How well do first-principles methods describe tetragonal Sr2CoWO6?

### Lattice constant a
| source | value | notes |
|---|---|---|
| DFT (LDA) | 5.466 Å | calculated |
| DFT-r2SCAN | 5.51 Å | calculated |
| lab | 5.583 Å | 295 K, synchrotron X-ray and neutron powder diffraction |

### Lattice constant c
| source | value | notes |
|---|---|---|
| DFT (LDA) | 7.855 Å | calculated |
| DFT-r2SCAN | 8.176 Å | calculated |
| lab | 7.982 Å | powder XRD |